Within HSE12s+SOC, a tetragonal PdMoV₂(110) slab [P4/mmm, #123] (film thickness 4.3 Å) is found to have a theoretical band gap of 0.00 eV.

V_Se⁰ (site 3 of 3) in monoclinic La₄CSe₃ [P2/c, #13] (32-atom supercell, elemental reference states) was studied in r2SCAN+D3(BJ)-ATM (remark: doubtful: it includes the strain energy of another functional's geometry), where its formation energy equals 5.14 eV.

The (11-20) face of hexagonal molybdenum monoarsenide (MoAs) [P-6m2, #187] (film thickness 8.3 Å) was studied in HSE06, where its density of states within about 0.2 eV of the Fermi level equals 0.654 states/eV per atom.

Within PBEsol+DMFT, an orthorhombic WZrMn₂O₈(010) slab [Cmmm, #65] (film thickness 7.0 Å) (remark: not the ground state) is found to have a largest lasting moment of a d shell in the paramagnet of 3.913 μB and a largest instantaneous moment of a d shell of 3.989 μB.

Within HSE06, Yᵢ⁰ in rhombohedral GaScY₆N₈ [R-3m, #166] (48-atom supercell, elemental reference states) is found to have a formation energy of 6.96 eV.

V_Mn⁰ in monoclinic Mn₂MgCl₆ [C2/m, #12] (36-atom supercell, elemental reference states) was studied in r2SCAN (remark: not the ground state; doubtful: it includes the strain energy of another functional's geometry), where its formation energy equals 4.37 eV.

Within PBEsol, a tetragonal Zn₄Ni₅Cr(110) slab [P4/mmm, #123] (film thickness 7.3 Å) is found to have a work function of 4.70 eV.

Within r2SCAN, Mo substituting for Mg in MgGeAs2 [I-42d] (1 in 8) is found to have a substitution energy of 3.00 eV.

Within r2SCAN-L, hexagonal GaCuNb₄C₂ [P-6m2, #187] is found to have a density of states within about 0.2 eV of the Fermi level of 0.416 states/eV per atom.

triclinic Ti₅O₉ [P-1, #2] was studied in BEEF-vdW (remark: doubtful: it includes the strain energy of another functional's geometry), where its formation energy equals -3.03 eV per atom. Experiment gives it a formation enthalpy of -4319.5 kJ/mol (298 K).

trigonal BiInAu [P3m1, #156] was studied in MACE-MPA-0 (machine-learned potential), where its bulk modulus equals 53 GPa.

Ta substituting for V in VRh3 [Pm-3m] (1 in 8) was studied in HSE06, where its substitution energy equals -1.07 eV.

Within EAM (force field), a tetragonal WTa₈(100) slab [I4/mmm, #139] (film thickness 14.7 Å) is found to have a surface energy of 2.38 J/m².

A neutral Li interstitial in alpha-OsP4 [P21/c] (30-atom cell, P-rich) was studied in optB88-vdW (remark: doubtful: it includes the strain energy of another functional's geometry), where its formation energy equals 1.42 eV.

Within r2SCAN, tetragonal Mn₂WTa₃ [P4/mmm, #123] is found to have a volume of 15.1 Å³ per atom.

a rhombohedral SnIn₅(10-10) slab [R32, #155] (film thickness 9.9 Å) was studied in SevenNet-l3i5 (machine-learned potential), where its surface energy equals 0.25 J/m².

trigonal Ga₂Zn₂MgBa [P-3m1, #164] was studied in PBEsol, where its bulk modulus equals 52 GPa.

hexagonal SnGa₂Au₂ [P6₃/mmc, #194] was studied in OFR2, where its formation energy equals -0.21 eV per atom.

hexagonal Sn₃Ni₂RhLa₃ [P-62m, #189] was studied in r2SCAN, where its formation energy equals -0.74 eV per atom.

Within GAM, monoclinic NiRhY₃ [P2₁/m, #11] is found to have a theoretical band gap of 0.00 eV.

monoclinic lanthanum dititanate (La₂Ti₂O₇) [C2/m, #12] was studied in MACE-MPA-0 (machine-learned potential), where its shear modulus (Hill average) equals 25.92 GPa, its Young's modulus (Hill average) equals 71.31 GPa, its Poisson's ratio (Hill average) equals 0.376, its longitudinal speed of sound in a polycrystal equals 5.486 km/s, its transverse speed of sound in a polycrystal equals 2.447 km/s and its elastic Debye temperature equals 320.1 K.

Within TASK, the (101) face of tetragonal silver tetrabromomercurate (Ag₂HgBr₄) [I-42m, #121] (film thickness 10.7 Å) is found to have an ionization potential of 6.87 eV.

Within r2SCAN+SOC, a trigonal PtMo₂C(10-10) slab [P-3m1, #164] (film thickness 7.5 Å) is found to have a work function of 4.26 eV.

Within PET-OMat-S (machine-learned potential), Pd_Co in cubic Al₃Co₂Si [Fd-3m, #227] (1/8 substitution) is found to have a substitution energy of 0.33 eV.

CuAu-ordered copper indium sulfide [P-4m2, #115] was studied in r2SCAN, where its lattice constant a equals 3.933 Å and its lattice constant c equals 5.488 Å. In experiments on it, a = 3.932, c = 5.498 Å (single crystal, single-crystal X-ray diffraction).

Within BEEF-vdW, Co substituting for Mn in MnRh2Al [Fm-3m] (1 in 8) (remark: doubtful: it includes the strain energy of another functional's geometry) is found to have a substitution energy of 0.90 eV.

Within PBEsol, the (11-20) face of rhombohedral potassium metathioborate (KBS₂) [R-3c, #167] (film thickness 7.8 Å) is found to have a theoretical band gap of 2.67 eV.

Within r2SCAN+rVV10, monoclinic VCsSe₂ [C2/c, #15] is found to have a largest spin moment on one atom of 1.875 μB.

Within HSE06, the (100) surface of Au4InSi [P-1] (13.4 Å film) (remark: doubtful: the cells may differ in a second way, such as a distortion that only some of them made, so their differences needn't come from the stated change) is found to have a work function of 4.47 eV.

Within PBEsol, orthorhombic VTiGe [Pnma, #62] is found to have a formation energy of -0.62 eV per atom.

monoclinic Al₉Ag₅Cu [C2, #5] was studied in r2SCAN, where its volume equals 15.9 Å³ per atom.

Within PET-MAD-S 1.6 (machine-learned potential), Ca3Pd2Au7 [C2/m] is found to have a volume of 20.3 Å³ per atom.